Simulation summary

1. CoPd2Si6 in Immm: SCAN (remark: doubtful: it includes the strain energy of another functional's geometry) E<sub>f</sub> -0.30 eV per atom
2. trigonal Sr<sub>3</sub>SiSe in P3m1: DFT (PBE) E<sub>f</sub> -0.76 eV per atom
3. orthorhombic AlGaInSb<sub>3</sub> in Pmm2: SCAN (remark: doubtful: it includes the strain energy of another functional's geometry) E<sub>f</sub> -0.17 eV per atom
4. Cu2MgSi2O6 in R-3: PBE+D4 (remark: doubtful: it includes the strain energy of another functional's geometry) E<sub>f</sub> -1.85 eV per atom
5. cubic GaIn<sub>3</sub>Sb<sub>4</sub> in P-43m: PBE+D3 E<sub>f</sub> -0.13 eV per atom
6. trigonal ReMoS<sub>3</sub>Se in P3m1: DFT (PBE) (remark: doubtful: it includes the strain energy of another functional's geometry) E<sub>f</sub> -0.52 eV per atom
7. rhombohedral CoCO<sub>3</sub> in R-3c, ferromagnetic configuration: DFT (LDA) E<sub>f</sub> -1.33 eV per atom [lab value: CoCO3 (R-3c): formation enthalpy = -713 kJ/mol (298 K)]
8. tetragonal MoWO<sub>5</sub> in I4mm: DFT (PBE) E<sub>f</sub> -1.86 eV per atom
9. hexagonal ReTaS<sub>4</sub> in P-6m2: PET-OMat-S (machine-learned potential) (remark: doubtful: it includes the strain energy of another functional's geometry) E<sub>f</sub> -0.64 eV per atom
10. rhombohedral GaAgOTe in R3m: DFT (LDA) E<sub>f</sub> -0.44 eV per atom
11. 6R-TaS<sub>2</sub> in R3m, relaxed from R3m polymorph 2: optB88-vdW (remark: doubtful: it includes the strain energy of another functional's geometry) E<sub>f</sub> -1.28 eV per atom [lab value: TaS2 (P63/mmc): formation enthalpy = -354 kJ/mol (powder, Kubaschewski's thermochemical tables)]
12. GeSiO4 in I-4m2: DFT (r2SCAN) (remark: doubtful: it includes the strain energy of another functional's geometry) E<sub>f</sub> -2.28 eV per atom
13. BAlAsSb in R3m: MS2 (remark: doubtful: it includes the strain energy of another functional's geometry) E<sub>f</sub> -0.05 eV per atom
14. trigonal HgPb<sub>3</sub>STe<sub>3</sub> in P3m1: DFT (r2SCAN) (remark: doubtful: it includes the strain energy of another functional's geometry) E<sub>f</sub> -0.28 eV per atom
15. Nb2SeTe3, sheet: PET-MAD-S 1.6 (machine-learned potential) E<sub>f</sub> -0.64 eV per atom
16. BaVS3 in P63/mmc: PET-OMat-S (machine-learned potential) E<sub>f</sub> -1.38 eV per atom
17. NbV2MoO6 in R3: optB86b-vdW (remark: doubtful: it includes the strain energy of another functional's geometry) E<sub>f</sub> -2.31 eV per atom
18. tetragonal CoCdF<sub>4</sub> in P4/mmm: DFT (r2SCAN) (remark: doubtful: it includes the strain energy of another functional's geometry) E<sub>f</sub> -2.31 eV per atom
19. orthorhombic Pt<sub>2</sub>MoSi<sub>3</sub> in Pmc2<sub>1</sub>: DFT (LDA) E<sub>f</sub> -0.70 eV per atom
20. tetragonal ZrTiSr<sub>2</sub>O<sub>6</sub> in P4/mmm: DFT (r2SCAN) (remark: doubtful: it includes the strain energy of another functional's geometry) E<sub>f</sub> -3.51 eV per atom
21. orthorhombic HInO<sub>2</sub> in Pmn2<sub>1</sub>: DFT (PBE) (remark: doubtful: it includes the strain energy of another functional's geometry) E<sub>f</sub> -1.36 eV per atom
22. cubic SnFe<sub>3</sub>C in Pm-3m: optB86b-vdW E<sub>f</sub> -0.05 eV per atom
23. Ta2Nb5C7 in C2/m, C2/m order with 33% unlike pairs: PET-OMat-S (machine-learned potential) E<sub>f</sub> -0.56 eV per atom
24. cubic Al<sub>2</sub>NiRu in Fm-3m: MACE-MPA-0 (machine-learned potential) E<sub>f</sub> -0.69 eV per atom